When Al (Fm-3m) is measured, the volume is 16.60 Å³/atom (diffraction). At the WC level, hcp Al shows a volume of 17 Å³ per atom. At the GGA-PBEsol level, Al6InAs3Sb4 (space group R3m, no. 160) shows a volume of 27 Å³ per atom. Measurements on unstrained PdCu3 (Pm-3m) find a volume of 12.56 Å³/atom (diffraction). According to PET-OMAD-S (machine-learned potential), L12 PdCu3 (space group Pm-3m) (-2% uniaxial strain along [001]) has a volume of 12 Å³ per atom. Experimentally, PdTe (P63/mmc) has a volume of 21.17 Å³/atom (diffraction). At the optB88-vdW level, PdTe (space group Fm-3m) shows a volume of 23 Å³ per atom. At the mBEEF level, SnLa3N2 (space group I4/mmm, no. 139) shows a volume of 24 Å³ per atom. According to r²SCAN, AgSr2LiP2 (space group Pmmn, no. 59) has a volume of 23 Å³ per atom. At the r²SCAN level, Ta2CuSb3 (space group P-4m2, no. 115) shows a volume of 20 Å³ per atom. In the lab, CaC2 (P-1) shows a volume of 16.32 Å³/atom (diffraction). According to GGA-PBEsol, CaC2 (space group P-1, no. 2) has a volume of 15 Å³ per atom. According to GGA-PBEsol, HgGaF5 (space group Immm) has a volume of 15 Å³ per atom. At the r²SCAN level, Ti3SiGe (space group Cmcm, no. 63) shows a volume of 17 Å³ per atom. At the GGA-PBEsol level, Cd2Zn6SeSTe6 (space group Cm) shows a volume of 28 Å³ per atom. According to LDA, Co4KRbTe4 (space group C2/m, no. 12) (spin polarization neglected) has a volume of 22 Å³ per atom. At the r²SCAN level, RuCrV6 (space group Cmmm, no. 65) (under 5 GPa) shows a volume of 13 Å³ per atom. In the lab, unstrained Ge (P43212) shows a volume of 20.45 Å³/atom (diffraction). At the GGA-PBEsol level, ST12 Ge ((100) biaxial strain, ε = +1.5%) shows a volume of 21 Å³ per atom. According to MACE-MPA-0 (machine-learned potential), Pd12AuSn3 (space group P4/mmm) has a volume of 17 Å³ per atom. According to GGA-PBEsol, TaNbWMo (space group Imm2) has a volume of 16 Å³ per atom. At the SevenNet-0 (machine-learned potential) level, SrZrN2 (space group R-3m) shows a volume of 15 Å³ per atom. According to PET-OMat-S (machine-learned potential), NbMg2N3 (space group Cmce, no. 64) has a volume of 13 Å³ per atom. According to HSE06+D3, InSeBr (space group P3m1) has a volume of 29 Å³ per atom. At the r²SCAN level, PtCsFrH2 (space group P4/nmm, no. 129) shows a volume of 27 Å³ per atom. At the r²SCAN+D3(BJ) level, Sn2V2SSe7 (space group P3m1) shows a volume of 22 Å³ per atom. At the GGA-PBEsol level, CoPt4Fe3 (space group I4/mmm) (remark: not the ground state; doubtful) shows a volume of 13 Å³ per atom. At the GGA-PBEsol level, Al5Co4Ru (space group Cmmm, no. 65) shows a volume of 12 Å³ per atom. According to PET-OMat-S+D3(BJ) (machine-learned potential), In2Ga2Te3S3 (space group Cm) has a volume of 27 Å³ per atom. At the GGA-PBEsol level, CoIr5 (space group Amm2, no. 38) (parallel spin alignment) shows a volume of 14 Å³ per atom. According to OFR2, MnCaF6 (space group P312, no. 149) has a volume of 13 Å³ per atom. At the r²SCAN level, TiCoRhSi (space group Cmmm) shows a volume of 13 Å³ per atom. According to GGA-PBEsol, CrMnSi2 (space group P21, no. 4) has a volume of 11 Å³ per atom. At the GGA-PBEsol level, CrNb4B6 (space group Cmmm, no. 65) shows a volume of 10 Å³ per atom. In the lab, unstrained IrTi3 (Pm-3n) shows a volume of 15.71 Å³/atom (diffraction). According to HSE, A15 IrTi3 (space group Pm-3n, no. 223) (-1% uniaxial deformation along [001]) has a volume of 16 Å³ per atom. Measurements on YTe (Fm-3m) find a volume of 28.57 Å³/atom (diffraction). According to r²SCAN, rock-salt YTe has a volume of 29 Å³ per atom. According to GGA-PBEsol, AlCoSr2 (space group R3m, no. 160) has a volume of 31 Å³ per atom.